First-principles data

With GGA-PBE, we obtain for HfZrO4 (Cmmm) (at 4 GPa) an atomic volume of 12.6 A^3/atom.
With DFT-LDA, we obtain for diamond (C) an atomic volume of 5.6 A^3/atom. Experimentally, C (Fd-3m) has a volume of 5.67 Å³/atom (diffraction).
Calculations on monoclinic TaNb3N4 (C2) with MACE-MPA-0 (machine-learned potential) yield an atomic volume of 11.0 A^3/atom.
Calculations on PdCu2O4 (I41/a) with GGA-PBEsol yield an atomic volume of 10.3 A^3/atom.
With PET-OMat-S (machine-learned potential), we obtain for orthorhombic TiTaW2Co12 (Amm2) (+1.5% biaxial strain in the (001) plane) an atomic volume of 11.9 A^3/atom.
Calculations on rhombohedral AgNbS3 (R3c) (+3.6% uniaxial strain along [1-100]) with MACE-MPA-0+D3(BJ) (machine-learned potential) yield an atomic volume of 19.9 A^3/atom.
Calculations on orthorhombic B2AlSb3 (Imm2) with r²SCAN yield an atomic volume of 21.6 A^3/atom.
Calculations on rhombohedral TiMo2Si2C5 (R3m) (+3% uniaxial strain along [1-100]) with SevenNet-0 (machine-learned potential) yield an atomic volume of 11.9 A^3/atom.